Compound & Symmetry & Case & expt. & Theory & Remark & Result \\
\hline
PtSiS & Pca21 & temperature: 300 & - & r2SCAN+rVV10 & - & lattice contribution to the thermal conductivity at 300 K, maximized over direction (Boltzmann equation, r2SCAN functional) 42.88 W/m·K; average lattice thermal conductivity κL at 300 K without isotope scattering (Boltzmann transport equation, r2SCAN) 38.16 W/m·K; r2SCAN BTE 4ph share of heat-carrying phonon scattering at T = 300 K 3.9 %; cutoff MFP giving half of the total lattice thermal conductivity at 300 K by the BTE with the r2SCAN meta-GGA 213.0 nm; aa component of the lattice thermal conductivity tensor at 300 K (BTE with r2SCAN force constants) 39.40 W/m·K; κph(300 K) parallel to b from the Peierls–Boltzmann equation at the r²SCAN level 28.92 W/m·K \\
wurtzite-derived Zn2PN3 & - & temperature: 300 & - & r2SCAN & - & lattice contribution to the thermal conductivity at 300 K, maximized over direction (Boltzmann equation, r2SCAN functional) 34.01 W/m·K; average lattice thermal conductivity κL at 300 K without isotope scattering (Boltzmann transport equation, r2SCAN) 31.50 W/m·K; r2SCAN BTE 4ph share of heat-carrying phonon scattering at T = 300 K 5.1 %; cutoff MFP giving half of the total lattice thermal conductivity at 300 K by the BTE with the r2SCAN meta-GGA 331.0 nm; aa component of the lattice thermal conductivity tensor at 300 K (BTE with r2SCAN force constants) 28.55 W/m·K; κph(300 K) parallel to b from the Peierls–Boltzmann equation at the r²SCAN level 27.67 W/m·K \\
AlSi4C4N & R3m & temperature: 300, grain: 20 & - & r2SCAN+rVV10 & - & lattice contribution to the thermal conductivity at 300 K, maximized over direction (Boltzmann equation, r2SCAN functional) 289.18 W/m·K; average lattice thermal conductivity κL at 300 K without isotope scattering (Boltzmann transport equation, r2SCAN) 284.51 W/m·K; r2SCAN BTE 4ph share of heat-carrying phonon scattering at T = 300 K 1.4 %; cutoff MFP giving half of the total lattice thermal conductivity at 300 K by the BTE with the r2SCAN meta-GGA 253.5 nm; aa component of the lattice thermal conductivity tensor at 300 K (BTE with r2SCAN force constants) 289.18 W/m·K; κph(300 K) parallel to b from the Peierls–Boltzmann equation at the r²SCAN level 289.18 W/m·K \\
PaAcO4 & R-3m & temperature: 300 & - & r2SCAN & - & lattice contribution to the thermal conductivity at 300 K, maximized over direction (Boltzmann equation, r2SCAN functional) 9.13 W/m·K; average lattice thermal conductivity κL at 300 K without isotope scattering (Boltzmann transport equation, r2SCAN) 7.19 W/m·K; r2SCAN BTE 4ph share of heat-carrying phonon scattering at T = 300 K 5.4 %; cutoff MFP giving half of the total lattice thermal conductivity at 300 K by the BTE with the r2SCAN meta-GGA 27.0 nm; aa component of the lattice thermal conductivity tensor at 300 K (BTE with r2SCAN force constants) 6.21 W/m·K; κph(300 K) parallel to b from the Peierls–Boltzmann equation at the r²SCAN level 6.21 W/m·K \\
Th3P4-type Th3Sb4 & - & temperature: 300 & thermal conductivity = 7.48 W/(m K) & r2SCAN & - & lattice contribution to the thermal conductivity at 300 K, maximized over direction (Boltzmann equation, r2SCAN functional) 2.78 W/m·K; average lattice thermal conductivity κL at 300 K without isotope scattering (Boltzmann transport equation, r2SCAN) 2.79 W/m·K; r2SCAN BTE 4ph share of heat-carrying phonon scattering at T = 300 K 4.9 %; cutoff MFP giving half of the total lattice thermal conductivity at 300 K by the BTE with the r2SCAN meta-GGA 29.5 nm; aa component of the lattice thermal conductivity tensor at 300 K (BTE with r2SCAN force constants) 2.78 W/m·K; κph(300 K) parallel to b from the Peierls–Boltzmann equation at the r²SCAN level 2.78 W/m·K \\
TaSnInO6 & P321 & temperature: 300 & - & r2SCAN & - & lattice contribution to the thermal conductivity at 300 K, maximized over direction (Boltzmann equation, r2SCAN functional) 7.87 W/m·K; average lattice thermal conductivity κL at 300 K without isotope scattering (Boltzmann transport equation, r2SCAN) 7.82 W/m·K; r2SCAN BTE 4ph share of heat-carrying phonon scattering at T = 300 K 3.2 %; cutoff MFP giving half of the total lattice thermal conductivity at 300 K by the BTE with the r2SCAN meta-GGA 96.3 nm; aa component of the lattice thermal conductivity tensor at 300 K (BTE with r2SCAN force constants) 7.87 W/m·K; κph(300 K) parallel to b from the Peierls–Boltzmann equation at the r²SCAN level 7.87 W/m·K \\
RbB2PO6 & Pna21 & temperature: 300 & - & r2SCAN & - & lattice contribution to the thermal conductivity at 300 K, maximized over direction (Boltzmann equation, r2SCAN functional) 3.07 W/m·K; average lattice thermal conductivity κL at 300 K without isotope scattering (Boltzmann transport equation, r2SCAN) 1.64 W/m·K; r2SCAN BTE 4ph share of heat-carrying phonon scattering at T = 300 K 17.2 %; cutoff MFP giving half of the total lattice thermal conductivity at 300 K by the BTE with the r2SCAN meta-GGA 2.6 nm; aa component of the lattice thermal conductivity tensor at 300 K (BTE with r2SCAN force constants) 1.34 W/m·K; κph(300 K) parallel to b from the Peierls–Boltzmann equation at the r²SCAN level 0.30 W/m·K \\
Al2BeSiN4 & I-42m & - & - & r2SCAN & - & lattice contribution to the thermal conductivity at 300 K, maximized over direction (Boltzmann equation, r2SCAN functional) 118.49 W/m·K \\
ZnSb2 & P21/c & temperature: 300 & - & r2SCAN+rVV10 & - & lattice contribution to the thermal conductivity at 300 K, maximized over direction (Boltzmann equation, r2SCAN functional) 8.93 W/m·K; average lattice thermal conductivity κL at 300 K without isotope scattering (Boltzmann transport equation, r2SCAN) 6.82 W/m·K; r2SCAN BTE 4ph share of heat-carrying phonon scattering at T = 300 K 12.4 %; cutoff MFP giving half of the total lattice thermal conductivity at 300 K by the BTE with the r2SCAN meta-GGA 141.8 nm; aa component of the lattice thermal conductivity tensor at 300 K (BTE with r2SCAN force constants) 5.71 W/m·K; κph(300 K) parallel to b from the Peierls–Boltzmann equation at the r²SCAN level 5.75 W/m·K \\
AlCuGe2P4 & I-4 & temperature: 300 & - & r2SCAN+rVV10 & - & lattice contribution to the thermal conductivity at 300 K, maximized over direction (Boltzmann equation, r2SCAN functional) 40.85 W/m·K; average lattice thermal conductivity κL at 300 K without isotope scattering (Boltzmann transport equation, r2SCAN) 42.04 W/m·K; r2SCAN BTE 4ph share of heat-carrying phonon scattering at T = 300 K 7.0 %; cutoff MFP giving half of the total lattice thermal conductivity at 300 K by the BTE with the r2SCAN meta-GGA 495.8 nm; aa component of the lattice thermal conductivity tensor at 300 K (BTE with r2SCAN force constants) 40.85 W/m·K; κph(300 K) parallel to b from the Peierls–Boltzmann equation at the r²SCAN level 40.85 W/m·K \\
Cd3HgSe4 & P63mc & - & - & r2SCAN+rVV10 & - & lattice contribution to the thermal conductivity at 300 K, maximized over direction (Boltzmann equation, r2SCAN functional) 1.34 W/m·K \\
PtSbAs & P213 & temperature: 300 & - & r2SCAN & - & lattice contribution to the thermal conductivity at 300 K, maximized over direction (Boltzmann equation, r2SCAN functional) 18.06 W/m·K; average lattice thermal conductivity κL at 300 K without isotope scattering (Boltzmann transport equation, r2SCAN) 18.20 W/m·K; r2SCAN BTE 4ph share of heat-carrying phonon scattering at T = 300 K 2.7 %; cutoff MFP giving half of the total lattice thermal conductivity at 300 K by the BTE with the r2SCAN meta-GGA 141.4 nm; aa component of the lattice thermal conductivity tensor at 300 K (BTE with r2SCAN force constants) 18.06 W/m·K; κph(300 K) parallel to b from the Peierls–Boltzmann equation at the r²SCAN level 18.06 W/m·K \\
Lu4C3 & I-43d & temperature: 300 & - & r2SCAN & - & lattice contribution to the thermal conductivity at 300 K, maximized over direction (Boltzmann equation, r2SCAN functional) 5.25 W/m·K; average lattice thermal conductivity κL at 300 K without isotope scattering (Boltzmann transport equation, r2SCAN) 5.28 W/m·K; r2SCAN BTE 4ph share of heat-carrying phonon scattering at T = 300 K 20.8 %; cutoff MFP giving half of the total lattice thermal conductivity at 300 K by the BTE with the r2SCAN meta-GGA 10.6 nm; aa component of the lattice thermal conductivity tensor at 300 K (BTE with r2SCAN force constants) 5.25 W/m·K; κph(300 K) parallel to b from the Peierls–Boltzmann equation at the r²SCAN level 5.25 W/m·K \\
In2CuAsTe2 & I-4m2 & - & - & r2SCAN+rVV10 & - & lattice contribution to the thermal conductivity at 300 K, maximized over direction (Boltzmann equation, r2SCAN functional) 9.74 W/m·K \\
Mo2AsTe4 & P-3m1 & temperature: 300 & - & r2SCAN+rVV10 & - & lattice contribution to the thermal conductivity at 300 K, maximized over direction (Boltzmann equation, r2SCAN functional) 28.24 W/m·K; average lattice thermal conductivity κL at 300 K without isotope scattering (Boltzmann transport equation, r2SCAN) 20.28 W/m·K; r2SCAN BTE 4ph share of heat-carrying phonon scattering at T = 300 K 5.8 %; cutoff MFP giving half of the total lattice thermal conductivity at 300 K by the BTE with the r2SCAN meta-GGA 96.2 nm; aa component of the lattice thermal conductivity tensor at 300 K (BTE with r2SCAN force constants) 28.24 W/m·K; κph(300 K) parallel to b from the Peierls–Boltzmann equation at the r²SCAN level 28.24 W/m·K \\
Sr2MgNiMn4O12 & C2/m & temperature: 300 & - & r2SCAN & without scattering by spins & lattice contribution to the thermal conductivity at 300 K, maximized over direction (Boltzmann equation, r2SCAN functional) 17.36 W/m·K; average lattice thermal conductivity κL at 300 K without isotope scattering (Boltzmann transport equation, r2SCAN) 13.45 W/m·K; aa component of the lattice thermal conductivity tensor at 300 K (BTE with r2SCAN force constants) 17.36 W/m·K; κph(300 K) parallel to b from the Peierls–Boltzmann equation at the r²SCAN level 16.73 W/m·K; lattice thermal conductivity κL in the c direction at 300 K from the phonon BTE with the r2SCAN functional 5.62 W/m·K \\
BeCs2GeTe4 & Cc & - & - & r2SCAN+rVV10 & - & lattice contribution to the thermal conductivity at 300 K, maximized over direction (Boltzmann equation, r2SCAN functional) 0.63 W/m·K \\
CdP2 & Cmc21 & temperature: 300 & CdP2 (P43212): thermal conductivity = 15 W/(m K) (single crystal, 300 K) & r2SCAN+rVV10 & - & lattice contribution to the thermal conductivity at 300 K, maximized over direction (Boltzmann equation, r2SCAN functional) 4.80 W/m·K; average lattice thermal conductivity κL at 300 K without isotope scattering (Boltzmann transport equation, r2SCAN) 4.80 W/m·K; r2SCAN BTE 4ph share of heat-carrying phonon scattering at T = 300 K 15.0 %; cutoff MFP giving half of the total lattice thermal conductivity at 300 K by the BTE with the r2SCAN meta-GGA 230.6 nm; aa component of the lattice thermal conductivity tensor at 300 K (BTE with r2SCAN force constants) 4.67 W/m·K; κph(300 K) parallel to b from the Peierls–Boltzmann equation at the r²SCAN level 4.80 W/m·K \\
HgK2GeTe4 & I-42m & temperature: 300 & - & r2SCAN & - & lattice contribution to the thermal conductivity at 300 K, maximized over direction (Boltzmann equation, r2SCAN functional) 0.96 W/m·K; average lattice thermal conductivity κL at 300 K without isotope scattering (Boltzmann transport equation, r2SCAN) 0.60 W/m·K; r2SCAN BTE 4ph share of heat-carrying phonon scattering at T = 300 K 15.8 %; cutoff MFP giving half of the total lattice thermal conductivity at 300 K by the BTE with the r2SCAN meta-GGA 10.3 nm; aa component of the lattice thermal conductivity tensor at 300 K (BTE with r2SCAN force constants) 0.41 W/m·K; κph(300 K) parallel to b from the Peierls–Boltzmann equation at the r²SCAN level 0.41 W/m·K \\
Al4GaSb5 & Imm2 & - & - & r2SCAN+rVV10 & - & lattice contribution to the thermal conductivity at 300 K, maximized over direction (Boltzmann equation, r2SCAN functional) 41.83 W/m·K \\
Ru3CoSb9Te3 & R-3 & - & - & r2SCAN & - & lattice contribution to the thermal conductivity at 300 K, maximized over direction (Boltzmann equation, r2SCAN functional) 10.52 W/m·K; κL/κL,bulk for a grain size of 50 nm (r2SCAN, 300 K) 29 % \\
InAlF6 & R-3 & temperature: 300 & - & r2SCAN & - & lattice contribution to the thermal conductivity at 300 K, maximized over direction (Boltzmann equation, r2SCAN functional) 7.75 W/m·K; average lattice thermal conductivity κL at 300 K without isotope scattering (Boltzmann transport equation, r2SCAN) 6.15 W/m·K; r2SCAN BTE 4ph share of heat-carrying phonon scattering at T = 300 K 10.4 %; cutoff MFP giving half of the total lattice thermal conductivity at 300 K by the BTE with the r2SCAN meta-GGA 28.5 nm; aa component of the lattice thermal conductivity tensor at 300 K (BTE with r2SCAN force constants) 5.35 W/m·K; κph(300 K) parallel to b from the Peierls–Boltzmann equation at the r²SCAN level 5.35 W/m·K \\
Zn3GeP2Se2 & P-4m2 & temperature: 300 & - & r2SCAN+rVV10 & - & lattice contribution to the thermal conductivity at 300 K, maximized over direction (Boltzmann equation, r2SCAN functional) 19.16 W/m·K; average lattice thermal conductivity κL at 300 K without isotope scattering (Boltzmann transport equation, r2SCAN) 18.14 W/m·K; r2SCAN BTE 4ph share of heat-carrying phonon scattering at T = 300 K 12.0 %; cutoff MFP giving half of the total lattice thermal conductivity at 300 K by the BTE with the r2SCAN meta-GGA 216.3 nm; aa component of the lattice thermal conductivity tensor at 300 K (BTE with r2SCAN force constants) 19.16 W/m·K; κph(300 K) parallel to b from the Peierls–Boltzmann equation at the r²SCAN level 19.16 W/m·K \\
Ta2Au3Ag3Te8 & R3m & temperature: 300 & - & r2SCAN+rVV10 & - & lattice contribution to the thermal conductivity at 300 K, maximized over direction (Boltzmann equation, r2SCAN functional) 1.48 W/m·K; average lattice thermal conductivity κL at 300 K without isotope scattering (Boltzmann transport equation, r2SCAN) 1.48 W/m·K; r2SCAN BTE 4ph share of heat-carrying phonon scattering at T = 300 K 26.0 %; cutoff MFP giving half of the total lattice thermal conductivity at 300 K by the BTE with the r2SCAN meta-GGA 62.3 nm; aa component of the lattice thermal conductivity tensor at 300 K (BTE with r2SCAN force constants) 1.47 W/m·K; κph(300 K) parallel to b from the Peierls–Boltzmann equation at the r²SCAN level 1.47 W/m·K \\